scandium selenide Sc5Se4 (space group I4/m), neutral Se vacancy, 27-atom cell by DFT-HSE06 → DOS near EF (about ±0.4 eV) 0.688 states/eV per atom
Mg12B23C (space group R32), far pair by DFT-PBEsol → DOS near EF (about ±0.4 eV) 0.217 states/eV per atom, energy of the pair relative to the two isolated defects -0.004 eV
Si3Ge2Sn (space group Pm), neutral Sn vacancy (next to 1 Ge and 3 Si), 24-atom cell, from the pure elements by r2SCAN+SOC (remark: doubtful: it includes the strain energy of another functional's geometry) → formation enthalpy 1.6 eV
AcZnAsO (1 0 1) (space group P4/nmm), 3.8 Å film by DFT-HSE06 → mean nearest-neighbour (NN) spacing 2.381 angstrom, slab thickness d between the centres of the outermost atoms 2.183 angstrom, shortest interatomic distance 2.329 angstrom
RbTlS2O8 (space group R32), Se on the S site, 1 in 8 by DFT-HSE06 → computed widest DOS gap near the Fermi level EF 3.788 eV, computed gap between the highest occupied and lowest unoccupied levels 3.788 eV
Mn-Pd-Cu compound MnPdCu4 (space group F-43m), Re on the Mn site, 1 in 4 by DFT (LDA) (remark: doubtful: it includes the strain energy of another functional's geometry) → substitution energy 0.4 eV
Zr-Nb-Au compound Zr5NbAu2 (space group P-4m2) by DFT-r2SCAN → formation energy -0.3 eV/atom
Co-Cu-Pt-Ni compound Co4CuPt3Ni6 (space group P1) by DFT-PBEsol → net magnetic moment μ 0.8 Bohr magnetons per atom
lanthanum bismuth nitride La7Bi3N2 (space group Cmmm) by DFT-r2SCAN → a-axis lattice constant 5.166 angstrom, lattice parameter b 26.07 angstrom, c-axis lattice parameter 5.006 angstrom, volumetric mass density 8.017 g/cm³, mean nearest-neighbour (NN) spacing 2.757 angstrom, shortest interatomic distance 2.417 angstrom
Mg-Ta-Pd compound Mg3TaPd4 (space group P4/mmm) by DFT-PBEsol → frequency of the lowest Γ-point optical mode (negative values denote imaginary frequencies) 59.78 cm⁻¹
copper germanide Cu2Ge (space group P4/nmm), (1 0 0) surface plane, 9.2 Å film by HISS → DOS near EF (about ±0.2 eV) 0.387 states/eV per atom
PdSeO3, sheet by DFT-HSE06 → ionization potential (IP) 6.0 eV
Ba2Pt6SiAs (11-20) (space group R-3m), 6.7 Å film by DFT-HSE06 (remark: doubtful: it includes the strain energy of another functional's geometry) → surface energy 0.9 J m⁻²
Hf4O (space group Fdd2), (010) surface, 13.9 Å film by r2SCAN+rVV10 → electron work function 3.5 eV
titanium germanide Ti5Ge (space group Cmmm), (0 1 0) surface plane, 19.1 Å film by r2SCAN+SOC → surface energy 2.2 J m⁻²
magnesium cadmium zinc selenide Mg2CdZn2Se5 (space group I-4m2), neutral Cd on the Zn site, 30-atom cell by DD-PBE0 → computed widest DOS gap near the Fermi level EF 2.610 eV, computed gap between the highest occupied and lowest unoccupied levels 2.610 eV
La4InGa2 (space group R-3m), (10-11) surface, 13.4 Å film by mBEEF → computed band gap Eg 0.0 eV
Ba2CuZn (space group P63/mmc), (10-10) surface, 11.5 Å film by SevenNet-l3i5 (machine-learned potential) → surface energy 0.3 J m⁻²
copper gallium oxide CuGaO2 (space group Pna2_1), Al on the Ga site, 12.5% Al by r2SCAN+SOC → computed widest DOS gap near the Fermi level EF 0.336 eV, computed gap between the highest occupied and lowest unoccupied levels 0.336 eV [experiment: CuGaO2 (Pna21): optical gap = 1.47 eV (at an unstated temperature, by diffuse reflectance, on a powder)]
HfPdGe (space group P31m), Sb substituting for Ge (next to 6 Hf and 3 Pd), 1 in 9 by optPBE-vdW → DOS near EF (about ±0.4 eV) 0.362 states/eV per atom
AgCu4Sn (space group F-43m), Ge substituting for Sn, 1 in 4 by DFT-PBEsol → DOS near EF (about ±0.4 eV) 0.371 states/eV per atom
Fe-Co-Pd-Ni compound Fe6Co4PdNi (space group P4mm), Mn on the Fe site (site 6 of 6), 16.7% Mn by v2-sregTM → DOS near EF (about ±0.4 eV) 0.783 states/eV per atom, spin polarisation of the electronic states near the Fermi level -44.55 %, total spin moment ms of the cell 25.15 μB, largest local spin magnetic moment μ_spin 3.113 μB
Ti-Ru-Ir-Sn compound TiRuIrSn (space group I-4m2), neutral Ru on the Ti site, 32-atom cell by AM05 → DOS near EF (about ±0.4 eV) 0.442 states/eV per atom
TiSn4Se10 (space group C2/m) by r2SCAN+D3(BJ) → formation energy -0.6 eV/atom
Nb6Cr7 (space group R-3m) by SevenNet-0 (machine-learned potential) → formation energy -0.1 eV/atom
L12 Ag3Au (space group Pm-3m) by DFT-PBEsol → DOS near EF (about ±0.4 eV) 0.266 states/eV per atom
barium palladium copper antimonide BaPdCuSb2 (space group P4/nmm), (1 0 0) surface plane, 9.3 Å film by r2SCAN+SOC → DOS near EF (about ±0.2 eV) 0.408 states/eV per atom
ReSeTe (space group F-43m) by MACE-MPA-0 (machine-learned potential) (remark: without LO-TO splitting) → highest Γ-point phonon frequency 273 cm⁻¹
AlGeO3 (11-20) (space group P-31m), 7.3 Å film by PET-OMat-S+D3(BJ) (machine-learned potential) → surface energy 1.6 J m⁻²
Ba-Pd-Al compound BaPd2Al5 (space group Immm) by DFT-PBEsol → DOS near EF (about ±0.4 eV) 0.344 states/eV per atom
Au (space group Fm-3m), substitutional Zr atom, 1 in 27 by HSEsol → DOS near EF (about ±0.4 eV) 0.309 states/eV per atom
titanium platinum oxide Ti3PtO (space group I4/mcm) by DFT-r2SCAN → DOS near EF (about ±0.4 eV) 0.897 states/eV per atom